Calculated properties

Q: What does N12 give for Cd4HgS4Se (R3m)?
A: The computed direct band gap is 0.565 eV.

Task: estimate the hybrid DFT (HSE06) result for a (1 0 0)-oriented surface of RbBaBr₃ (Pmmn) (9.8 Å thick).
Answer: computed direct band gap 4.927 eV

Task: estimate the HSE12s result for a (11-20)-oriented surface of In₅N₃As₂ (R-3m) (5.2 Å thick).
Answer: computed direct band gap 0.237 eV

Q: What does HSE06+D3 give for a 2D sheet of HfSSe (C2/c) (1-layer)?
A: The computed direct band gap is 1.630 eV and the mh* (harmonic average over directions) is 0.231 mₑ.

Q: What does hybrid DFT (HSE06) give for a (0 1 0)-oriented surface of FrAsH (C2/m) (5.7 Å thick)?
A: The computed direct band gap is 1.083 eV.

Q: What does hybrid DFT (HSE06) give for a (0 1 0)-oriented surface of Y₂LuScO₆ (P2₁/c) (10.9 Å thick)?
A: The computed direct band gap is 4.837 eV.

Q: What does HSE06+D3 give for a 2D sheet of SnSe₂ (R-3m) (5 monolayers)?
A: The computed direct band gap is 1.531 eV.
Measurements on bulk SnSe2 (CdI2 type (C6), P-3m1) find a smallest direct gap of 1.62 eV (direct transition, optical absorption).

Task: estimate the BEEF-vdW result for a (1 0 0)-oriented surface of PbSbO₂I (Cmcm) (8.6 Å thick).
Answer: computed direct band gap 1.412 eV
Measurements on bulk PbSbO2I (alloy, I4/mmm) find a band gap of 2.48 eV (UV/Vis diffuse reflectance).

Task: estimate the HISS result for a (0 1 0)-oriented surface of Sb₂Se₃ (P2₁/m) (6.0 Å thick).
Answer: computed direct band gap 1.808 eV
Experimentally, bulk Sb2Se3 (orthorhombic, Pnma) has a smallest direct gap of 1.17 eV (298 K).

Task: estimate the hybrid DFT (HSE06) result for a (1 0 0)-oriented surface of stannite Cu₂HgSiTe₄ (I-42m) (9.1 Å thick).
Answer: computed direct band gap 0.519 eV

Q: What does DFT (PBEsol) give for a (1 0 0)-oriented surface of AgZnVO₄ (I-4) (10.1 Å thick)?
A: The computed direct band gap is 2.174 eV.

Q: What does AM05 give for CsMgInAs₂ (C2/m)?
A: The computed direct band gap is 0.767 eV.

Task: estimate the WC result for CdZn₄S₂Te₃ (Cm).
Answer: computed direct band gap 0.954 eV

Q: What does hybrid DFT (HSE06) give for a (0 1 0)-oriented surface of Ga₃Al₂P₂Sb₃ (Cm) (4.1 Å thick)?
A: The computed direct band gap is 2.161 eV.

Task: estimate the DFT (LDA) result for a (1 1 0)-oriented surface of LiCl (P4₂/mnm) (11.6 Å thick).
Answer: computed direct band gap 4.008 eV
In experiments on bulk LiCl (rock-salt, Fm-3m), the band gap is 9.5 eV (approximate).

Task: estimate the DFT (PBEsol) result for the (11-20) surface of InGaPSb (P3m1) (6.3 Å film).
Answer: computed direct band gap 0.622 eV

Task: estimate the HSE06+D3 result for InS (R-3m).
Answer: computed direct band gap 1.726 eV and mh* (harmonic average over directions) 0.421 mₑ
Measurements on InS (β, orthorhombic) find a smallest direct gap of 2.58 eV.

Q: What does hybrid DFT (HSE06) give for PbCdSn₂S₄ (Pm)?
A: The computed direct band gap is 0.601 eV and the mh* (harmonic average over directions) is 0.222 mₑ.

Task: estimate the DFT (LDA) result for a (11-20)-oriented surface of InAl₂PSb₂ (P3m1) (10.7 Å thick).
Answer: computed direct band gap 0.857 eV

Q: What does hybrid DFT (HSE06) give for a (1 0 0)-oriented surface of Hg₅S₃Se₂ (C2) (18.9 Å thick)?
A: The computed direct band gap is 1.079 eV.

Task: estimate the optB86b-vdW result for a 2D sheet of SnGeS₃ (P2₁/c) (2 monolayers).
Answer: computed direct band gap 1.650 eV
In experiments on bulk SnGeS3 (P21/c), the band gap is 2.23 eV.

Q: What does DFT (PBEsol) give for a (1 1 0)-oriented surface of Li₂BrI (I-42d) (6.4 Å thick)?
A: The computed direct band gap is 4.589 eV.

Q: What does HISS give for the (010) surface of YHOS (P21/m) (3.9 Å film)?
A: The computed direct band gap is 4.772 eV.

Task: estimate the hybrid DFT (HSE06) result for CaAg2GeS4 (I222).
Answer: computed direct band gap 1.745 eV and mh* (harmonic average over directions) 0.406 mₑ